First-principles data

| crystal | space group | case | theory | remark | result | experiment |
|---|---|---|---|---|---|---|
| Co1 Cu2 Mn4 Ni1 Sb4 | I-42m, No. 121 | - | PBEsol | - | volume 17.0 Å³/atom | - |
| Al1 B3 Cr1(010) surface | Cm, No. 8 | slab thickness = 8.8 Å | PBE | doubtful | density of states within about 0.2 eV of the Fermi level 0.403 states/eV per atom | - |
| Ba1 O6 Pb1 Sr1 Ti1 | Cm, No. 8 | - | PBEsol | - | energy of mixing from BaSrPb2O6 and BaSrTi2O6 in the Imm2 structure 21.34 meV/atom | - |
| β-cristobalite SiO2(110) surface | I-42d, No. 122 | slab thickness = 10.6 Å | PBE0@PBE | - | calculated band gap 6.46 eV | bulk SiO2 (quartz, P3121): band gap = 9.0 eV (approximate) |
| Al10 Mo1 W1 | P312, No. 149 | neutral antisite W on the Al sublattice (WAl) (site 4 of 5), 36 atoms per supercell, pure elements as reference | PET-MAD-S 1.6 (machine-learned potential) | - | formation energy 0.93 eV | - |
| Mo1 Si2 Ti1(100) surface | Pmn2_1, No. 31 | slab thickness = 3.9 Å | WC | - | density of states within about 0.2 eV of the Fermi level 0.829 states/eV per atom | - |
| Al4 Au1 Cu1(100) surface | I422, No. 97 | slab thickness = 9.2 Å | PBEsol | - | mean distance to the nearest neighbour 2.508 Å; distance between the film's outermost nuclei 7.319 Å; shortest distance between two atoms 2.457 Å | - |
| 3C-SiC | F-43m | B substituting for Si, 1 in 27 | LDA | - | substitution energy 2.52 eV | - |
| Al3 Br2 Ga1 P2 | - | two-dimensional crystal | PBEsol | doubtful: the cell and its end members may not have kept one structure | energy of mixing from Al2PBr and Ga2PBr as such sheets -22.32 meV/atom | - |
| Mo1 Se4 W1 | Pmma, No. 51 | two-dimensional crystal, 1-layer | HSE06@PBE | - | calculated band gap 2.02 eV | Mo0.5W0.5Se2 (monolayer, P63/mmc): optical gap = 1.57 eV (monolayer, 300 K, photoluminescence) |
| H6 K1 Rb2 Sc1(110) surface | Fm-3m, No. 225 | slab thickness = 13.0 Å | HSE03 | - | calculated smallest direct gap 3.805 eV | - |
| PdPb2 | I4/mcm | (101) surface, 6.8 Å film | PBE | - | work function 3.89 eV | - |
| L10 PtFe(110) surface | - | slab thickness = 9.5 Å | PBEsol | - | mean distance to the nearest neighbour 2.613 Å; distance between the film's outermost nuclei 7.523 Å; shortest distance between two atoms 2.603 Å | - |
| alpha-TeO2 | P4_12_12, No. 92 | neutral O vacancy (VO), 24-atom cell, O-rich growth conditions | SevenNet-0+D3(BJ) (machine-learned potential) | - | formation energy 2.86 eV | - |
| As1 Ga1 P1 Tl1(11-20) surface | R3m, No. 160 | slab thickness = 6.2 Å | SCAN | - | electron affinity 4.66 eV | - |
| HfTa2C3 | P-3m1 | (10-10) surface, 8.3 Å film | SevenNet-0 (machine-learned potential) | - | surface energy 3.41 J/m2 | - |